Simulation summary

Crystal  Symmetry  System  Functional  Remark  Result  measured
WMoN2  P3m1, trigonal  neutral Mo-site vacancy (V_Mo), 36-atom cell  WC  -  density of states within about 0.4 eV of the Fermi energy 0.545 states/eV per atom  -
Ag2CuSn  P21/m  (010) surface, 9.3 Å film  PBEsol+D3(BJ)  doubtful: it includes the strain energy of another functional's geometry  surface energy per unit area 1.46 J m⁻²  -
ScInN2  R-3m, rhombohedral  -  PET-OMat-S (machine-learned potential)  -  heat of formation -0.84 eV atom⁻¹  -
rhombohedral perovskite BiAlO3  -  -  PBE+D4  doubtful: it includes the strain energy of another functional's geometry  heat of formation -2.18 eV atom⁻¹  -
GeSiN2O  Cc  Br substituting for O, 1 in 6  SevenNet-l3i5 (machine-learned potential)  -  ΔE_sub 3.95 eV  -
YScN2  P4/nmm, tetragonal  (100) surface plane, 8.4 Å film  HSE06  -  calculated VBM–CBM gap 0.78 eV  -
MoSSe  P3m1, trigonal  -  r2SCAN+D3(BJ)  -  atomic volume 19.1 Å³/atom  -
MnP-type iridium monosilicide  -  (001) surface plane, 9.4 Å film  PBEsol  -  density of states within about 0.2 eV of the Fermi energy 0.492 states/eV per atom  -
cadmium oxide  F-43m, cubic  -  SCAN  -  atomic volume 16.4 Å³/atom  CdO (Fm-3m): volume 12.95 Å³/atom (diffraction)
RuFe2Ni  P4/mmm, tetragonal  -  LDA (VWN)  -  density of states within about 0.2 eV of the Fermi energy 1.830 states/eV per atom; near-E_F spin polarization -24.76 %; max. atomic spin moment m_s 2.536 μ_B  -
Li2RhGa  F-43m, cubic  -  PBE  -  density of states within about 0.4 eV of the Fermi energy 0.330 states/eV per atom  -
W3Te4S2  -  nanosheet  PBEsol  -  conduction band minimum below the vacuum level 3.59 eV  -
GeSb2Se2Te2  R3m  neutral Te vacancy (3-fold site), 28-atom cell  rev-vdW-DF2  -  average outward movement of the atoms coordinating the defect site 0.204 Å; max. displacement of host atoms 0.298 Å  -
HfSeS  C2/m, monoclinic  -  PBE+D3(BJ)  -  density 6.984 g cm⁻³; mean nearest-neighbor separation 2.577 Å; a 13.37 Å; unit cell dimension b 3.664 Å; length of lattice vector c 6.329 Å; lattice parameter β (conventional cell) 117.3 deg  -
Ge2N2O  Cmc2_1, orthorhombic  (010) surface plane, 11.6 Å film  PBE0@PBE  -  conduction band minimum below the vacuum level 4.10 eV  -
Cd6ZnS7  P1, triclinic  neutral native S interstitial (S_i), 28-atom cell, from the pure elements  PBEsol  -  E_form 1.44 eV  -
BaCaAl8  Cmmm, orthorhombic  -  PBEsol  -  density of states within about 0.4 eV of the Fermi energy 0.301 states/eV per atom  -
wurtzite aluminum arsenide  -  (10-10) surface plane, 13.9 Å film  WC  doubtful: it includes the strain energy of another functional's geometry  surface energy per unit area 0.71 J m⁻²  -
BN  F-43m  (110) surface, 5.1 Å film  HSE03  -  E_vac − E_VBM 7.26 eV  -
sodium bismuth sulfide  R-3m, rhombohedral  (11-20) surface plane, 6.0 Å film  WC  -  E_vac − E_VBM 4.49 eV  -
Zr2SiGeO8  I-4, tetragonal  -  PET-OMat-S (machine-learned potential)  -  atomic volume 10.4 Å³/atom  -
ScSbSeTe2  -  nanosheet  r2SCAN  doubtful  conduction band minimum below the vacuum level 4.11 eV  -
hexagonal zinc selenide  -  -  HSE06+D3(BJ)  -  calculated lowest direct band-gap energy E_dir 2.489 eV  band gap 2.8 eV (wurtzite, 0 K, direct)
GaAl3As3Bi  R3m, rhombohedral  neutral Ga-site vacancy (V_Ga), 32-atom cell, from the pure elements  PET-OMat-S (machine-learned potential)  -  E_form 2.62 eV  -